Calculated properties

Calculations on zinc silicon nitride (P3m1) ((0001) biaxial strain, ε = +1.5%) with HSE06@PBE yield a computed direct gap Eg,dir of 2.089 eV.

With GFN1-xTB (tight binding), we obtain for a 2D sheet of molybdenum diselenide (uniaxial strain εyy = +2.4%, y in-plane and ⊥ shortest lattice vector) a computed direct gap Eg,dir of 1.200 eV.

Measurements on In0.25Ga0.75As (alloy, F-43m) find a band gap of 1.18 eV (film, strained on GaAs, optical measurement). With PBE0+D3(BJ), we obtain for ordered In₀.₂₅Ga₀.₇₅As (R3m) a computed direct gap Eg,dir of 1.054 eV.

Measurements on ZnS (β, F-43m) find a band gap of 3.6 eV (0 K). With hybrid DFT (HSE06), we obtain for 10H-ZnS (P63mc) (started as P63mc) a computed direct gap Eg,dir of 3.415 eV.

With PBE0@PBE, we obtain for MoSeTe (P-3m1) ((0001) biaxial strain, ε = -2.4%) a computed direct gap Eg,dir of 2.412 eV.

Calculations on BaAl₂HfO₆ (I-42m) with DFT (r2SCAN) yield a computed direct gap Eg,dir of 3.890 eV.

Calculations on CdMgSSe (Pmm2) with hybrid DFT (HSE06) yield a computed direct gap Eg,dir of 2.711 eV.

Calculations on B4N3P (Cm) (-1.5% biaxial strain in the (001) plane) with GFN1-xTB (tight binding) yield a computed direct gap Eg,dir of 3.063 eV.

Calculations on In₂GaAl₃N₆ (Cm) ((001) biaxial strain, ε = -2.25%) with HSE06@PBE yield a computed direct gap Eg,dir of 2.939 eV.

Calculations on GaInAl2N4 (P4/mmm) with HSE06@PBE yield a computed direct gap Eg,dir of 3.524 eV.

With GW (G0W0@PBE), we obtain for tetragonal lead titanate (P4mm) (+2.4% uniaxial strain parallel to [001]) a computed direct gap Eg,dir of 4.474 eV.

In experiments on C (Fd-3m), the smallest direct gap is 7.3 eV (ultraviolet reflectance with Kramers-Kronig analysis). Calculations on cubic diamond (carbon) with GW (G0W0@PBE) yield a computed direct gap Eg,dir of 7.391 eV.

Calculations on ordered Mg₀.₅Cd₀.₅SnO₃ (R3) with PBE+D3(BJ) yield a computed direct gap Eg,dir of 1.909 eV.

With DFT (LDA), we obtain for Ga3Al2P5 (R3m) a computed direct gap Eg,dir of 1.803 eV.

Experimentally, unstrained SiC (3C, F-43m) has a smallest direct gap of 6.0 eV (298 K). Calculations on beta-silicon carbide (+3% [110] uniaxial strain, lateral dimensions fixed) with HSE06@PBE yield a computed direct gap Eg,dir of 5.439 eV.

Calculations on In₅AlP₆ (P3m1) with B3LYP yield a computed direct gap Eg,dir of 1.852 eV.

With PBE0@PBE, we obtain for Rb₄PtPdC₄ (P-3m1) (+3% equibiaxial strain in (0001), other strain components zero) a computed direct gap Eg,dir of 2.917 eV.

Calculations on Si₂CGe (I-42d) ((100) biaxial strain, ε = +0.75%) with PBE0@PBE yield a computed direct gap Eg,dir of 1.700 eV.

Calculations on SnPtS₂Se₂ (P3m1) with HSE06@PBE yield a computed direct gap Eg,dir of 1.653 eV.

With PBE0@PBE, we obtain for SnSiO4 (Cmmm) a computed direct gap Eg,dir of 4.759 eV.

When GaP0.5As0.5 (alloy, F-43m) is measured, the smallest direct gap is 2.04 eV (polycrystal, 1e+17 carriers per cm³, 300 K, electroreflectance). With HSE06@PBE, we obtain for CuPt-ordered GaP₀.₅As₀.₅ (+1.5% [11-20] uniaxial strain, lateral dimensions fixed) a computed direct gap Eg,dir of 1.347 eV.

Experimentally, In3PAs2 (alloy, F-43m) has a band gap of 0.7 eV (0 K, transmission edge and photoluminescence). With PBE0, we obtain for In3PAs2 (P3m1) a computed direct gap Eg,dir of 1.289 eV.

In the lab, In0.5Ga0.5N (alloy, wurtzite, P63mc) shows a band gap of 1.75 eV (film, 295 K, optical absorption). Calculations on ordered In₀.₅Ga₀.₅N (Pmn2₁) (+2% equibiaxial strain in (001), other strain components zero) with DFT (LDA) yield a computed direct gap Eg,dir of 0.237 eV.

Calculations on ordered GaP₀.₇₅As₀.₂₅ (P-4m2) ((001) biaxial strain, ε = -2.4%) with HSE06@PBE yield a computed direct gap Eg,dir of 2.196 eV.

Calculations on ordered Hf₀.₅Zr₀.₅O₂ (P2₁) ((001) biaxial strain, ε = -1.2%) with DFT-PBE yield a computed direct gap Eg,dir of 4.217 eV.

With DFT (LDA), we obtain for CsRbPdBr₅F (Imm2) a computed direct gap Eg,dir of 0.700 eV.

With hybrid DFT (HSE06), we obtain for K2Au2I3Cl3 (Fmm2) a computed direct gap Eg,dir of 0.891 eV.

Calculations on ordered AgAl₀.₅In₀.₅Te₂ (I-4) with HSE06@PBE yield a computed direct gap Eg,dir of 1.389 eV.

Calculations on SnSi₅C₆ (P3m1) (-3% uniaxial strain parallel to [0001]) with HSEsol yield a computed direct gap Eg,dir of 3.265 eV.

With DFT-PBE, we obtain for ordered Hf₀.₂₅Ti₀.₇₅O₂ (P2) a computed direct gap Eg,dir of 2.765 eV.

Calculations on Mo2SeTe3 (P-6m2) (-1% biaxial strain in the (0001) plane) with HSE06@PBE yield a computed direct gap Eg,dir of 1.193 eV.

With HSE06@PBE, we obtain for K2MgGeO4 (F-43m) a computed direct gap Eg,dir of 4.052 eV.